Computed values

In experiments on BaF2 (Fm-3m), the smallest direct gap is 11.0 eV (far-UV reflectance).
Task: estimate the DFT-PBEsol result for frankdicksonite (barium difluoride).
Answer: calculated E_g^dir 6.819 eV

Experimentally, CuCl (F-43m) has a band gap of 3.4 eV.
Task: estimate the PBE+U result for zinc-blende copper monochloride.
Answer: calculated E_g^dir 2.070 eV

Task: estimate the HSE06@PBE result for InGa2Al3N6 [Cm] (uniaxial strain ε = +0.5% along [001]).
Answer: calculated E_g^dir 3.200 eV

When SiO2 (P42/mnm) is measured, the optical gap is 8.75 eV (single crystal, 290 K, optical absorption threshold).
Task: estimate the HSE06@PBE result for silicon(IV) oxide [I41/amd].
Answer: calculated E_g^dir 8.561 eV

Task: estimate the B3LYP result for HfZrTi2O8 [C222] (-1.5% equibiaxial strain in (001)).
Answer: calculated E_g^dir 3.989 eV

Q: What does WC give for sodium hexafluorogallate [Fm-3m]?
A: The calculated E_g^dir is 5.648 eV.

Task: estimate the DFT (r2SCAN) result for ordered InTe0.5Se0.5 [R3m].
Answer: calculated E_g^dir 0.395 eV

Task: estimate the r2SCANh result for Ba2TiSnO6 [I4/mmm] (keeping the Sr2TiSnO6 lattice).
Answer: calculated E_g^dir 4.864 eV

Task: estimate the DFT (LDA) result for Mg5ZnO6 [C2/m] (-2.4% uniaxial strain along [100]).
Answer: calculated E_g^dir 4.243 eV

Q: What does PBE0 give for HfTiO4 [I-4m2] (at 10 GPa)?
A: The calculated E_g^dir is 5.002 eV.

Q: What does hybrid DFT (HSE06) give for LiH2OCl [Cmcm] (+1.5% equibiaxial strain in (100))?
A: The calculated E_g^dir is 6.744 eV.

Q: What does HSE06@PBE give for ordered Ge0.5Si2.5N4 [Pm] (-1.5% equibiaxial strain in (001))?
A: The calculated E_g^dir is 5.681 eV.

Task: estimate the RPBE result for PbCd2S3 [Cc] (uniaxial strain ε = -3.6% along [010]).
Answer: calculated E_g^dir 2.124 eV

Task: estimate the HSE06@PBE result for SnSiO4 [Pmma] (at 6 GPa).
Answer: calculated E_g^dir 4.546 eV

Experimentally, BP (F-43m) has a smallest direct gap of 4.25 eV (film, photo- and electroreflectance).
Q: What does GW (G0W0 from LDA) give for wurtzite boron monophosphide?
A: The calculated E_g^dir is 3.626 eV.

Task: estimate the HSEsol result for InGaAl2N4 [P3m1] (ε_biax = +2% in the (0001) plane, all other strains zero).
Answer: calculated E_g^dir 2.221 eV

Task: estimate the DFT-PBE result for Na3AsSe4 [P-421c].
Answer: calculated E_g^dir 0.533 eV

Q: What does DFT (LDA) give for ordered Al0.5Ga0.5N [P3m1] (uniaxial strain ε = -0.5% along [1-100])?
A: The calculated E_g^dir is 3.158 eV.

Q: What does HSE03 give for YScTa2O8 [P2]?
A: The calculated E_g^dir is 5.539 eV.

Measurements on unstrained TiO2 (brookite, Pbca) find a band gap of 3.2 eV (approximate).
Q: What does rev-vdW-DF2 give for brookite TiO2 [Pbca] (+2.4% biaxial strain in the (001) plane, other dimensions held)?
A: The calculated E_g^dir is 2.264 eV.

Q: What does DFT (r2SCAN) give for SrCaSn2O6 [P4/mmm] (on the lattice of SrPbSn2O6)?
A: The calculated E_g^dir is 2.983 eV.

Q: What does PBE0@PBE give for HfZrCl8 [P2]?
A: The calculated E_g^dir is 6.002 eV.

Q: What does HSEsol give for ScGe2SbSe5 [P3m1]?
A: The calculated E_g^dir is 0.910 eV.

Task: estimate the DFT (r2SCAN) result for TiSO5 [Pnma] (+0.8% equibiaxial strain in (001)).
Answer: calculated E_g^dir 2.584 eV